Task: estimate the MACE-MPA-0 (machine-learned potential) result for neutral Vac_Co in CoNi₄ (#166) (Co-rich environment, 35 atoms per supercell).
Answer: formation energy 1.6 eV

Task: estimate the PET-OMat-S (machine-learned potential) result for a neutral Ba interstitial in BaLaTe2 (R3m) (28-atom cell, from the pure elements).
Answer: formation energy 2.2 eV

Q: What does PBEsol give for the Ti₃AlO (110) surface (#63) (film thickness 5.8 Å)?
A: The γ_surf is 2.2 J/m^2.

Task: estimate the HSE06 result for the RhNiCuGa (110) surface (#216) (film thickness 6.1 Å) (remark: doubtful: it includes the strain energy of another functional's geometry).
Answer: γ_surf 1.8 J/m^2

Q: What does PET-OMat-S (machine-learned potential) give for HfFeIrGa (#216)?
A: The E_form is -0.6 eV per atom.

Q: What does r2SCAN give for the (0001) surface of Pd3Ni (P63/mmc) (8.8 Å film)?
A: The largest on-site spin moment is 1.236 Bohr magnetons.

Task: estimate the r2SCAN result for neutral Vac_K in KAuI₄ (#14) (vs. pure elements, 24 atoms/cell).
Answer: formation energy 4.2 eV

Q: What does HSE06 give for Ti_Sc in CsScS₂ (#166) (1 of 7 replaced) (remark: doubtful)?
A: The theoretical widest band gap in the vicinity of the Fermi level is 2.019 eV.

Q: What does HSE06 give for the Rb₂CaBr₄ (010) surface (#12) (film thickness 10.8 Å)?
A: The theoretical minimum vertical band gap is 4.816 eV.

Q: What does HSE06 give for a film, in (110) orientation, of NbPd₂ (approximately 9 Å thick, with Hf on the outermost Nb sites)?
A: The theoretical energy band gap is 0.0 eV.

Task: estimate the r2SCAN result for Zr₂NiCu (#11).
Answer: N(E) within ~0.2 eV of E_F 0.701 states/eV per atom

Q: What does LDA give for Br_Cl in CdC₄N₂H₄Cl₂ (#12) (1 of 4 replaced)?
A: The theoretical widest band gap in the vicinity of the Fermi level is 2.138 eV and the theoretical energy gap between occupied and unoccupied states is 2.138 eV.

Task: estimate the PBEsol result for Cd₅SSeTe₃ (#8).
Answer: E_form -0.5 eV per atom

Q: What does PET-MAD-S 1.6 (machine-learned potential) give for Sc₂Sn₅Ge (#38)?
A: The Voigt–Reuss–Hill shear modulus is 21.45 GPa, the isotropic Young's modulus in the Voigt–Reuss–Hill (VRH) scheme is 57.32 GPa, the frequency of the highest optical mode at Γ in the computed cell is 223.0 cm⁻¹, the ν_H is 0.336, the longitudinal sound velocity v_l (polycrystalline) is 3.673 km/s and the polycrystalline transverse sound velocity is 1.824 km/s.

Q: What does DD-RSH-CAM give for M-type LuTaO4 (C2/c)?
A: The theoretical widest band gap in the vicinity of the Fermi level is 6.703 eV and the theoretical energy gap between occupied and unoccupied states is 6.703 eV.

Q: What does HSE06+D3(BJ) give for Ge_N (site 1 of 2) in AgC₄N₃ (#46) (1 of 12 replaced) (remark: doubtful: a hybrid seldom loses a moment, so this one has probably kept a false state from its start)?
A: The theoretical widest band gap in the vicinity of the Fermi level is 2.443 eV, the theoretical energy gap between occupied and unoccupied states is 0.000 eV, the cell spin magnetic moment is 0.000 Bohr magnetons and the largest on-site spin moment is 0.000 Bohr magnetons.

Task: estimate the HSE06 result for Mn3TeO8 (C2/m) (remark: not the ground state).
Answer: N(E) within ~0.4 eV of E_F 0.003 states/eV per atom and largest on-site spin moment 3.478 Bohr magnetons

Q: What does PET-OMat-S (machine-learned potential) give for In₂SiS₅ (#1)?
A: The volume per atom is 29 Å^3/atom.

Task: estimate the HSE06 result for Te_Ca in CaAl₂O₄ (#11) (1 of 4 replaced).
Answer: theoretical widest band gap in the vicinity of the Fermi level 3.443 eV and theoretical energy gap between occupied and unoccupied states 3.443 eV

Q: What does HSE06 give for the (100) surface of Mg2AgAlSe4 (I-42m) (11.9 Å film)?
A: The theoretical energy band gap is 2.1 eV.

Q: What does HSE06 give for VMoRu₆ (#38) (remark: doubtful: it includes the strain energy of another functional's geometry)?
A: The ΔH_mix relative to VRu₃ (P63/mmc) and MoRu₃ (P63/mmc) is 16.05 meV per atom.

Q: What does r2SCAN give for CsVAsPS₇ (#1)?
A: The E_form is -0.7 eV per atom.

Q: What does rev-vdW-DF2 give for hexagonal BN?
A: The volume per atom is 9 Å^3/atom.
In the lab, it shows a volume of 9.04 Å³/atom (diffraction).

Q: What does optB86b-vdW give for the MgGa (110) surface (#63) (film thickness 11.0 Å) (remark: doubtful)?
A: The N(E) within ~0.2 eV of E_F is 0.288 states/eV per atom.

Q: What does HISS give for Zr substituting for Sc in SrScSb (I4/mmm) (1 in 10)?
A: The N(E) within ~0.4 eV of E_F is 0.683 states/eV per atom.

Task: estimate the PBEsol result for YHfCu4 (P4/mmm).
Answer: N(E) within ~0.4 eV of E_F 0.407 states/eV per atom, Voigt–Reuss–Hill shear modulus 40.53 GPa, isotropic Young's modulus in the Voigt–Reuss–Hill (VRH) scheme 109.0 GPa, stiffness matrix element C11 134.9 GPa, stiffness matrix element C12 106.7 GPa and stiffness matrix element C13 99.31 GPa

Task: estimate the r2SCAN result for the (110) surface of HoOH (F-43m) (3.7 Å film).
Answer: conduction band minimum below the vacuum level 2.5 eV

Q: What does optPBE-vdW give for Ni_Cr in Mo₂CrMn₃ (#166) (1 of 4 replaced)?
A: The N(E) within ~0.4 eV of E_F is 1.310 states/eV per atom.

Q: What does HSE06 give for Ta_Zr in ZrNbCo₄ (#216) (1 of 4 replaced)?
A: The N(E) within ~0.4 eV of E_F is 0.501 states/eV per atom, the spin polarisation in the vicinity of the Fermi level is 32.40 %, the cell spin magnetic moment is 23.2 Bohr magnetons and the largest on-site spin moment is 1.853 Bohr magnetons.

Q: What does MACE-MPA-0 (machine-learned potential) give for Rh_Pt in Cu3Au-type PtNi₃ (1 of 8 replaced)?
A: The ΔE_sub is 0.4 eV.

Task: estimate the HSE06 result for the K₅H₄F (100) surface (#71) (film thickness 5.9 Å).
Answer: γ_surf 0.3 J/m^2

Task: estimate the LDA result for the Ga₂SSe₂ (010) surface (#8) (film thickness 9.4 Å).
Answer: conduction band minimum below the vacuum level 3.9 eV